Computed values

When Ti3ZrO8 (C222, no. 21) is calculated with DFT (PBEsol), the me* is 0.66 m_e.
We ran PBE+D3(BJ) on BiSbSe4 (P-6m2, no. 187) and found that its near-Fermi-level density of states (DOS, window half-width ≈ 0.2 eV) is 0.682 states/eV per atom.
We ran GLLB-SC on marcasite-type osmium diantimonide (uniaxial [100] strain of +2%, laterally clamped) and found that its calculated bandgap is 0.38 eV. Experimentally, unstrained OsSb2 (Pnnm) has a band gap of 0.2 eV.
When Ru3AuAlB7 (Pm) (+2% biaxial strain in the (001) plane, other dimensions held) is calculated with DFT (PBEsol), the calculated bandgap is 0.00 eV.
We ran DFT (PBE) on Ba2MgTeO6 (Fm-3m, no. 225) (remark: without LO-TO splitting) and found that its ω_max(Γ) is 683 cm^-1. In the lab, Ba2MgTeO6 (Fm-3m) shows a highest zone-centre phonon of 724 cm⁻¹ (powder, Raman).
We ran DFT (PBEsol) on Al4AsP3 (P-43m, no. 215) ((111)-plane biaxial strain: +0.75%) and found that its frequency of the lowest Γ-point optical mode (negative values denote imaginary frequencies) is 115.1 cm^-1.
When In2AlN3 (P3m1) (+2% biaxial strain in the (0001) plane, other dimensions held) is calculated with HSE06@PBE, the calculated Eg (direct) is 1.139 eV.
We ran DFT (r2SCAN) on TiPbBa2O6 (Pmm2, no. 25) and found that its average volume per atom is 14.5 Å3/atom.
We ran DFT (PBE) on Nb4Ta2C3 (C2/m, no. 12) (ordered C2/m structure with 50% unlike-atom pairs) and found that its calculated bandgap is 0.00 eV.
When MoTaSSe3 (P3m1, no. 156) ((0001)-plane biaxial strain: -1%) is calculated with PBE+D3(BJ), the average volume per atom is 19.5 Å3/atom.
We ran r²SCAN+D3(BJ) on Hf4S7Se (P3m1, no. 156) and found that its crystallographic density Dx is 6.178 g/cm³, its mean nearest-neighbour distance is 2.545 Å, its lattice parameter a is 3.636 Å, its cell length c is 23.88 Å and its average nearest-neighbor distance at the 6-coordinate Hf site is 2.550 Å.
When Hg2SSe (Amm2, no. 38) is calculated with DFT (LDA), the near-Fermi-level density of states (DOS, window half-width ≈ 0.2 eV) is 0.376 states/eV per atom and the average vF is 6.198 10⁵ m/s.
We ran GLLB-SC on SnTi2O6 (C2, no. 5) ((001)-plane biaxial strain: -1%) and found that its calculated bandgap is 6.30 eV.
We ran PBE+U on Fe3KF10 (Pma2, no. 28) and found that its formation enthalpy is -2.70 eV per atom.
We ran HSE06@PBE on MgZnHf2O6 (R3) (-2.4% biaxial strain in the (0001) plane, other dimensions held) and found that its calculated Eg (direct) is 6.741 eV.
We ran WC on LiKTe (P4/nmm, no. 129) (+3% equibiaxial strain in (001), other strain components zero) and found that its calculated Eg (direct) is 2.319 eV.